First-principles data

| Compound | Symmetry | System | Theory | Remark | V/N [A^3/atom] | experiment |
|---|---|---|---|---|---|---|
| Li8GeO6 | R-3 | +0.8% biaxial strain in the (0001) plane | PBEsol | - | 8.1 | unstrained Li8GeO6 (P63cm): volume = 9.37 Å³/atom (diffraction) |
| BaSrHf2O6 (barium strontium hafnium oxide) | #123 | - | PW91 | - | 14.5 | - |
| InGa3Al2P6 | R3 | -0.5% uniaxial strain along [1-100] | PBEsol | - | 21.0 | - |
| MgInAlO4 (magnesium indium aluminum oxide) | #160 | uniaxial strain ε = +2% along [1-100] | PBE | - | 11.6 | - |
| InGa6AlN8 (indium gallium aluminum nitride) | #6 | -1% equibiaxial strain in (010) | r2SCAN | - | 11.6 | - |
| Fe-Co-Pd-Ni compound Fe3CoPd4Ni4 | #25 | -0.8% equibiaxial strain in (001) | PBEsol | - | 12.1 | - |
| In2GaSc3N6 (indium gallium scandium nitride) | #8 | - | PET-MAD-S 1.6 (machine-learned potential) | - | 14.1 | - |
| La2FeScO6 (lanthanum iron scandium oxide) | #148 | uniaxial strain ε = +1.5% along [0001] | PET-OMat-S (machine-learned potential) | - | 12.9 | - |
| InB5As2Sb4 | P3m1 | - | r2SCAN | - | 18.9 | - |
| ZnO (zinc oxide) | #216 | - | PBE | - | 12.5 | ZnO (P63mc): volume = 11.90 Å³/atom (293 K, diffraction) |
| Mg2ZnO3 (magnesium zinc oxide) | #156 | - | r2SCAN | - | 11.8 | - |
| LiCo2GaO4 (lithium cobalt gallium oxide) | #12 | +3% equibiaxial strain in (001) | PBEsol | - | 9.7 | - |
| B5P3N2 | #160 | - | GFN1-xTB (tight binding) | - | 9.6 | - |
| tetragonal BaTiO3 | #99 | - | PET-OMAD-S (machine-learned potential) | - | 12.7 | volume = 12.86 Å³/atom (diffraction) |
| HfWO5 (hafnium tungsten oxide) | #12 | Cm chemical order, 86% hetero-pairs | PBEsol | - | 14.0 | - |
| LaFeSi (lanthanum iron silicide) | #109 | - | SevenNet-0 (machine-learned potential) | doubtful: it relaxed to a cell whose proportions differ from the given one's by over 8% | 20.3 | - |
| CrAl3O6 (chromium aluminum oxide) | #146 | pressure: 6 GPa | PBE | - | 8.9 | - |
| TaTi2VSi4 (tantalum titanium vanadium silicide) | #25 | - | PBEsol | - | 14.2 | - |
| La-In compound LaIn3 | #221 | - | PET-MAD-S 1.6 (machine-learned potential) | - | 26.6 | - |
| Ni3TeO6 | #146 | - | PET-OMat-S (machine-learned potential) | not the ground state | 10.7 | volume = 10.34 Å³/atom (diffraction) |
| Li-La-Bi compound LiLaBi2 | #129 | uniaxial strain ε = -1.5% along [110] | PBE | - | 28.7 | - |
| Sn2GeSi | #12 | +4.5% equibiaxial strain in (100) | PBE | - | 30.7 | - |
| NiSnTa2O8 (nickel tin tantalum oxide) | #12 | - | LDA | - | 12.9 | - |
| AgInSe2 (silver indium selenide) | #156 | - | PBEsol | - | 27.6 | AgInSe2 (I-42d): volume = 27.00 Å³/atom (diffraction) |